{"compound": "hexagonal tantalum disilicide", "method": "r²SCAN", "shear modulus [GPa]": 156, "Young's modulus E [GPa]": 371, "Poisson's coefficient ν": 0.19, "mass per unit volume [g/cm^3]": 9.11, "bulk modulus [GPa]": 195, "universal anisotropy factor A_U": 0.05, "observed": "shear modulus = 151 GPa (295 K, resonant ultrasound spectroscopy), Young's modulus = 337 GPa (293 K), Poisson's ratio = 0.19 (295 K, resonant ultrasound spectroscopy), density = 9.14 g/cm³ (hexagonal, theoretical density), bulk modulus = 192.5 GPa (295 K, resonant ultrasound spectroscopy)"}
{"compound": "Hf5C4N", "space_group": "Immm", "method": "r²SCAN", "remark": "metallic, and in good metals electrons carry most of the heat", "Pugh ratio (K/G)": 1.23, "longitudinal wave velocity [km s⁻¹]": 6.40, "transverse wave speed c_T [km s⁻¹]": 3.99, "average acoustic velocity [km s⁻¹]": 4.40, "θ_Debye [K]": 567, "κ_L,min [W m⁻¹ K⁻¹]": 1.5}